First-principles data

Sr2PtAl (R3m) by optB88-vdW -> bulk elastic modulus 28 GPa
Sn7C (P-43m) by PBEsol -> formation energy per atom 0.39 eV per atom
CuNiTaW (Pmmm) by HSE06 -> speed of sound (shear waves, polycrystal) 2.273 km/s, elastic Debye temperature θD 316.5 K
L12 FeNi3 by LAK -> volume per atom 11.5 Å^3/atom; vs observed: volume 11.14 Å³/atom (diffraction)
AuCuSn (I4/mmm) by MACE-MPA-0 (machine-learned potential) -> lowest zone-centre optic mode frequency (negative when imaginary) 25.61 cm^-1
Ti2TaAlC2 (P3m1) by MACE-MPA-0 (machine-learned potential) -> VRH shear modulus G 118.4 GPa, VRH-averaged elastic modulus E 288.9 GPa, second-order elastic constant C11 379.6 GPa, second-order elastic constant C12 116.6 GPa, second-order elastic constant C13 85.02 GPa, second-order elastic constant C33 253.1 GPa
GaMoNi2 (P4/mmm) by HSE06 -> second-order elastic constant C33 275.5 GPa, second-order elastic constant C44 133.2 GPa, VRH Poisson's ratio 0.314, polycrystalline longitudinal sound velocity 5.962 km/s, speed of sound (shear waves, polycrystal) 3.107 km/s, elastic Debye temperature θD 448.6 K
F6Li2Ti (P-31m), under +3.38% shear between [0001] and [1-100] by HSE06+BSE -> ground-state direct-exciton binding energy 3.277 eV, energy of the first bright exciton 4.797 eV, refractive index n at 589 nm with electron-hole interaction 1.666
AlCuIrNb (F-43m) by LDA -> volume per atom 14.1 Å^3/atom
Cs2IN3 (P4/mbm) by HSE06 -> computed band gap Eg 5.26 eV
HfLaNbO6 (P-31c), under biaxial strain of +1% in the (0001) plane by r²SCAN+D3(BJ)-ATM -> volume per atom 14.3 Å^3/atom
CuInY2 (P4/mmm) by BLYP -> density of states within about 0.2 eV of the Fermi energy 0.859 states/eV per atom